Computed values

tetragonal Cu4 Mg1 Sc4 Zn1 (P4/m, #83) by r2SCAN → shear modulus G 45 GPa, E 114 GPa
orthorhombic Pd2 S3 (Pmmn, #59) by r2SCAN+rVV10 → net magnetic moment μ 0.0 Bohr magnetons per atom
tetragonal Ag6 Hf1 Y1 (P4mm, #99) by r2SCAN → mean atomic volume 19 Å³ per atom
tetragonal Ba1 La5 S5 Zn1 (P4/nmm, #129) by r2SCAN → net magnetic moment μ 0.0 Bohr magnetons per atom
PdSeO3 (P21/m) by HSE06+D3 → net magnetic moment μ 0.0 Bohr magnetons per atom
La4NiBi3S (R3m) by r2SCAN+rVV10 → formation energy from the elements -1.3 eV atom⁻¹
cubic zinc indium selenide (Fd-3m, #227) by r2SCAN+rVV10 → mean atomic volume 25 Å³ per atom [observed: ZnIn2Se4 (I-4): volume 26.60 Å³/atom (diffraction)]
triclinic sodium dichromate (P-1, #2) by G0W0@r2SCAN → calculated lowest direct energy gap at the G0W0 level including spin–orbit interaction 5.32 eV, calculated minimum direct gap minus fundamental gap from G0W0 with spin-orbit coupling 0.05 eV